DFT results

Calculations on the (110) surface plane of Ag₂CaSr (space group P4/mmm, tetragonal) (slab thickness = 8.0 Å) with r²SCAN+D3(BJ)-ATM (remark: doubtful) yield a mean density of states in a window of roughly ±0.2 eV centred on EF of 0.804 states/eV per atom.
Calculations on the (100) surface plane of In₅P₂As₃ (space group I4̄m2, tetragonal) (slab thickness = 8.5 Å) with r²SCAN+D4 yield a calculated energy gap of 1.3 eV. Experiment gives In5P2As3 (alloy, F-43m) a band gap of 0.79 eV (film, 77 K, photoluminescence).
Calculations on HfCrP (space group P-62m) with r2SCAN yield a mean density of states in a window of roughly ±0.4 eV centred on EF of 0.638 states/eV per atom.
Calculations on the (101) surface plane of Sn₄Ag (space group P4/nbm, tetragonal) (slab thickness = 6.6 Å) with r2SCAN yield a γ_surf of 0.4 J/m2.
With PBEsol, we obtain for neutral interstitial Y in Pd₉ZrY₂ (space group P4/mmm, tetragonal) (24 atoms per supercell) a mean density of states in a window of roughly ±0.4 eV centred on EF of 0.189 states/eV per atom.
Calculations on MgHg2S3 (space group Cm) with HSE06 yield a volume of 25 A^3/atom.
Calculations on neutral Ru on the Te site in RuSeTe (space group P2₁3, cubic) (24-atom simulation cell, with respect to the elemental phases) with PBEsol yield a formation energy of 3.7 eV.
Calculations on a neutral As vacancy in LaRhAsO (space group P4/nmm) (32-atom cell, from the pure elements) with HSE06 (remark: doubtful: it includes the strain energy of another functional's geometry) yield a formation energy of 1.7 eV.
With r²SCAN+SOC, we obtain for a two-dimensional (2D) nanosheet of Ni₃IrSe₈ an E_vac − EF of 5.4 eV.
With HSE06, we obtain for the (100) surface of TaNiGe (space group Pnma) (12.4 Å film) a mean density of states in a window of roughly ±0.2 eV centred on EF of 0.588 states/eV per atom.
With MACE-MPA-0 (machine-learned potential), we obtain for neutral Te on the Mo site (next to 6 Te) in Mo₃WS₂Te₆ (space group Imm2, orthorhombic) (24-atom simulation cell, with respect to the elemental phases) (remark: doubtful: it includes the strain energy of another functional's geometry) a formation energy of 3.2 eV.
Calculations on the (001) surface plane of Sc₃SeS₂ (space group Immm, orthorhombic) (slab thickness = 11.1 Å) with PBEsol yield a mean density of states in a window of roughly ±0.2 eV centred on EF of 0.562 states/eV per atom.